First-principles data

formula; symmetry; case; expt.; method; remark; result
cubic Laves phase MgCu2; -; -; a = 7.037 Å (293 K, X-ray diffraction); r²SCAN; -; lattice constant a 6.961 Å
orthorhombic gadolinium orthoferrite; -; -; saturation moment per atom 0.0098 μB (orthoferrite, in a saturating field, weak ferromagnetic moment of canted antiferromagnet); LAK; in its own antiferromagnetic order; total magnetic moment per atom 0.00 μ_B/atom
1T-iron(II) iodide; -; -; cohesive energy 2.47 eV per atom (heats of formation); r2SCAN+rVV10; -; cohesive energy per atom 2.92 eV/atom
scheelite-type potassium periodate; -; -; refractive index 1.6205 (tetragonal, at 589 nm); r2SCAN+D3; of the electrons alone, at long wavelengths; "real part of the refractive index 1.64; linear birefringence 0.0330"
Tl; P63/mmc; -; longitudinal speed of sound 1630 m/s (293 K), transverse speed of sound 480 m/s, Debye temperature 100 K (calorimetric, from about half the Debye temperature up to it, specific heat); LAK; -; "longitudinal sound speed 1.66 km/s; transverse sound velocity vt 0.711 km/s; TD 71.4 K"
monoclinic chlorate of potash; P21/m, no. 11; -; volume 17.05 Å³/atom (diffraction); revPBE; -; mean atomic volume 21.1 Å³/atom
NiO; Fm-3m; -; shear modulus 84 GPa (298 K, fully dense), Young's modulus 220 GPa (298 K, fully dense), Poisson's ratio 0.28 (single crystal, 298 K), C11 334 GPa (read from graph), C12 125 GPa; B3LYP; -; "shear modulus of a randomly oriented polycrystal 101 GPa; orientation-averaged Young's modulus 258 GPa; ν (polycrystalline) 0.281; elastic stiffness c11 345 GPa; elastic stiffness c12 122 GPa; elastic stiffness c13 122 GPa"
2D layered perovskite cesium antimony iodide; -; lattice parameters and atomic positions from r2SCAN+rVV10; band gap 2.05 eV (layered perovskite); G0W0@r2SCAN, plus r2SCAN's shift by spin-orbit coupling; -; calculated Eg 2.24 eV